How well do first-principles methods describe BaAu5 (P6/mmm)?

Lattice constant a. Calculations give 5.676 Å with LDA, 5.716 Å with PBEsol and 5.827 Å with r2SCAN. In the lab it is 5.69 Å (diffraction).

Lattice constant c. Calculations give 4.467 Å with LDA, 4.558 Å with r2SCAN and 4.532 Å with PBEsol. Measurements give 4.54 Å (CaZn5 type) and 4.542 Å (diffraction).

Band gap. Calculations give 0.00 eV with WC, 0.00 eV with rSCAN, 0.00 eV with HSE12s, 0.00 eV with r2SCAN, 0.00 eV with r2SCAN+D3(BJ), 0.00 eV with HSE06, 0.00 eV with LAK, 0.00 eV with HISS, 0.00 eV with revPBE, 0.00 eV with optPBE-vdW, 0.00 eV with LDA, 0.00 eV with PBEsol, 0.00 eV with PBEsol+SOC and 0.00 eV with PBE. Measurements give 0 eV (a metal, no gap).

Superconducting temperature. Calculations give 0.44 K with PBEsol + SOC, by McMillan's formula, 0.45 K with PBEsol + SOC, by Allen and Dynes formula, 2 K with r2SCAN, by Allen and Dynes formula, 0.38 K with PBEsol + SOC, 2 K with r2SCAN, by McMillan's formula and 1.8 K with r2SCAN. Experiment gives 0.7 K.

Volume. Calculations give 21.78 Å³/atom with r2SCAN+rVV10, 22.05 Å³/atom with r2SCAN+D3(BJ)-ATM, 22.01 Å³/atom with WC, 21.5 Å³/atom with revTPSS, 21.79 Å³/atom with the RPA on the volume (on r2SCAN's orbitals), 21.42 Å³/atom with PBEsol, 22.39 Å³/atom with rSCAN, 23 Å³/atom with PET-OMat-S (machine-learned potential), 23.6 Å³/atom with SevenNet-l3i5 (machine-learned potential), 20.79 Å³/atom with LDA, 22.84 Å³/atom with PBE, 22.26 Å³/atom with r2SCAN, 22.97 Å³/atom with MACE-MPA-0 (machine-learned potential) and 22.38 Å³/atom with HSE06. Experiment gives 21.23 Å³/atom (diffraction).